Formula; Space group; Case; Theory; Remark; Result; experiment
CrSi2 (chromium silicide); Fddd; (001) biaxial strain, ε = +2%; revM06; -; atomic volume 11.7 A^3/atom; unstrained CrSi2 (P6422): volume = 12.02 Å³/atom (diffraction)
PdNiSi (palladium nickel silicide); P4/nmm; -; GGA-PBEsol; without LO-TO splitting; top zone-centre optical mode 437 cm⁻¹; -
LaRh2B2O; I4/mmm; +4.5% shear strain between [110] and [001]; PBEsol+DMFT; -; "largest long-lived d-shell local moment in the paramagnetic state 0.000 Bohr magnetons; maximum instantaneous local moment of a d shell 1.242 Bohr magnetons; m*/m_band 1.025"; -
HfZrSe2Te2; P-6m2; -; rVV10; -; ΔH_f -0.88 eV/atom; -
CaBi2ZrO6 (calcium bismuth zirconium oxide); R3; at 6 GPa; r2SCAN+D3(BJ); -; calculated minimum direct band gap 3.628 eV; -
scheelite-type LuAsO4; -; same cell size and shape as LuVO4; optB86b-vdW; -; calculated energy band gap 3.39 eV; -
CsK2Bi; Immm; -; r²SCAN; doubtful: the cells may differ in a second way, such as a distortion that only some of them made, so their differences needn't come from the stated change; maximum zone-centre vibrational frequency of the computational cell 122.0 cm⁻¹; -
TaRu2Cu; Fm-3m; -; BEEF-vdW; -; atomic volume 14.6 A^3/atom; -
AlB2-type HfB2; P6/mmm; -; TM; -; electronic DOS in a window of about ±0.2 eV centered on the Fermi energy 0.093 states/eV per atom; -
TaCrC (tantalum chromium carbide); P3m1; -; r²SCAN; without LO-TO splitting; top zone-centre optical mode 658 cm⁻¹; -
GaBNP; P3m1; -; MS2; -; calculated energy band gap 0.00 eV; -
LuAgF4; P4/mmm; -; TASK; -; "threshold energy for strong absorption (10 per micrometer) 8.011 eV; R at 589 nm 3.879 %; n at 589 nm 1.490; 589 nm extinction coefficient 0.000; n at 193 nm 1.621; 193 nm extinction coefficient 0.026"; -
PbHgS2 (lead mercury sulfide); P3m1; -; DFT-LDA; -; average electron effective mass 0.16 mₑ; -
SnSSe; I2_12_12_1; same cell size and shape as GeSSe; TASK; -; calculated energy band gap 2.36 eV; SnSSe (alloy, P-3m1): band gap = 1.59 eV (nanostructure, diffuse reflectance)
TiAu4; I4/m; +2.4% biaxial strain in the (110) plane, other dimensions held; GGA-PBEsol; -; "energy relative to the unstrained structure 21.21 meV per atom; direction-averaged in-plane stress σ_ip (positive for tension) 7.965 GPa"; -
ScAg4Al intermetallic; F-43m; same cell size and shape as ScCu4Al; HSE; -; electronic DOS in a window of about ±0.2 eV centered on the Fermi energy 0.116 states/eV per atom; -
CaGa2O4 (calcium gallium oxide); P2_1; -; r²SCAN; -; average electron effective mass 0.38 mₑ; -
ZnSiS3; R-3; -; r2SCAN+D3(BJ)-ATM; -; atomic volume 17.9 A^3/atom; -
Ta6AgSn; Pm-3; -; GGA-PBEsol; -; atomic volume 17.8 A^3/atom; -
Co2RhNi3Zn6; Immm; -; MACE-MPA-0 (machine-learned potential); -; "G_VRH 50.36 GPa; isotropic Young's modulus in the Voigt–Reuss–Hill (VRH) scheme 135.7 GPa; maximum zone-centre vibrational frequency of the computational cell 245.9 cm⁻¹; enthalpy of mixing ΔH_mix from the Fm-3m end members RhNiZn2 and CoNiZn2 3.488 meV per atom; VRH Poisson's ratio 0.347; longitudinal sound speed in the polycrystalline material 4.956 km/s"; -
Mg2ZnO3 (magnesium zinc oxide); Cc; (001) biaxial strain, ε = +1.2%; r²SCAN; -; "lattice parameter along the a axis 5.648 angstrom; cell length b 9.771 angstrom; lattice constant c 5.559 angstrom; D_calc 3.732 g/cc; average nearest-neighbour interatomic distance 1.976 angstrom; minimum first-shell coordination distance d_min of Zn 1.992 angstrom"; -
Al2Ga2P3As; P3m1; -; DFT-LDA; doubtful; ε_s 11.9; -
RbSrBi intermetallic; P4/nmm; -; GGA-PBEsol; doubtful; harmonic mean of the directional hole effective masses 0.980 mₑ; -
HfZrO4 (hafnium zirconium oxide); Pmmn; (2+2) SL; GGA-PBEsol; -; "lattice thermal conductivity at 300 K, averaged over x, y and z 3.542 W m-1 K-1; mean phonon thermal conductivity κ_ph at 300 K, excluding phonon-isotope scattering 3.547 W m-1 K-1"; -
MgGeP2O8; C2/m; +1% [001] uniaxial strain; B3PW91; -; calculated minimum direct band gap 5.888 eV; -
Mn2IrB2; Cmmm; -; r²SCAN; -; atomic volume 10.1 A^3/atom; -
MgSc2In; Fm-3m; -; r²SCAN; -; "electronic DOS in a window of about ±0.2 eV centered on the Fermi energy 0.775 states/eV per atom; mean Fermi velocity ⟨v_F⟩ 2.734 10⁵ m/s; G_VRH 35.31 GPa; isotropic Young's modulus in the Voigt–Reuss–Hill (VRH) scheme 89.74 GPa; C11 80.47 GPa; C12 57.54 GPa"; -
YPdAuAg intermetallic; F222; -; HSE; -; calculated energy band gap 0.00 eV; -
MoRhAl intermetallic; I4mm; -; PET-OMat-S (machine-learned potential); without LO-TO splitting; top zone-centre optical mode 347 cm⁻¹; -
KRuF6 (potassium ruthenium fluoride); P312; -; DD-RSH-CAM; -; magnetization M 0.38 μB/atom; -
Mg2ScPd3; P4/mmm; +1.5% uniaxial strain along [110]; rev-vdW-DF2; -; atomic volume 16.9 A^3/atom; -
MgZnCd2Te4 (magnesium zinc cadmium telluride); Cm; -; DFT-LDA; -; calculated minimum direct band gap 1.195 eV; -